Simulation summary

compound; symmetry; case; experiment; method; average volume per atom [A^3/atom]
Ge1 Pd2 Si1; P21/m; under biaxial strain of +2.25% in the (010) plane; -; SevenNet-l3i5 (machine-learned potential); 16.1
Ti3VO8; Cm; -1% biaxial strain in the (001) plane; -; MACE-MPA-0 (machine-learned potential); 12.1
Pd2Ge; P63/mmc; -; -; revPBE; 15.8
CdZnSe2; P3m1; -1% uniaxial strain along [1-100]; -; PET-OMat-S (machine-learned potential); 26.6
Ga1 Ge1 H1 Sr1; P3m1; under biaxial strain of -2% in the (10-10) plane; -; DFT (PBEsol); 18.6
Be1 Ge1 P2; P3m1; -; -; PET-OMAD-S (machine-learned potential); 17.3
Ge1 Pb3 Sn2; Imm2; under biaxial strain of +4.5% in the (010) plane; -; DFT (PBE); 40.7
Hf1 Mo2 N3; P-6m2; -; -; MACE-MPA-0 (machine-learned potential); 10.7
Ge1 Si3; P3m1; pressure: 0.5 GPa; -; SevenNet-l3i5 (machine-learned potential); 21.1
O4 Si1 Sn1; Pmn21; under biaxial strain of +0.75% in the (100) plane; -; rigid-ion Morse (force field); 10.2
Si1 V1; Cmmm; -; -; MACE-MPA-0 (machine-learned potential); 13.0
hexagonal Pt2Si; -; under biaxial strain of +1.2% in the (0001) plane; unstrained Pt2Si (I4/mmm): volume 15.49 Å³/atom (diffraction); MACE-MPA-0 (machine-learned potential); 14.9
S1 Se5 Sn3; P3m1; under biaxial strain of +2% in the (0001) plane; -; PBE+D3(BJ); 25.4
Lu2SiO5; P21/c; -0.75% biaxial strain in the (001) plane; unstrained Lu2SiO5 (P21/c): volume 12.04 Å³/atom (diffraction); DFT (PBE); 12.3
Al1 Ga1 Sb2; P-4m2; -; -; rSCAN; 29.1
NiPt; R-3m; no spin; -; DFT (PBE); 13.5
Mo1 S4 Ta1; P-6m2; under biaxial strain of +3% in the (0001) plane; -; PBE+D3(BJ); 19.0
NiPTe3; R-3; -; -; rev-vdW-DF2; 23.9
Au1 Ga1 Se1 Te1; P3m1; pressure: 2 GPa; -; DFT (PBE); 27.9
Ba2 O6 Pb1 Sn1; I4/m; pressure: 6 GPa; -; PBE+D3; 14.6
Ca2 Cu1 O6 Os1; Fm-3m; -; -; DFT (PBE); 12.2
Ge1 Si1; P3m1; -; -; GFN1-xTB (tight binding); 23.2
Ce2 Hf1 O6; P-3m1; -; -; DFT (PBEsol); 12.2
Hf1 Ru2 Y1; P4/mmm; -; -; AM05; 17.7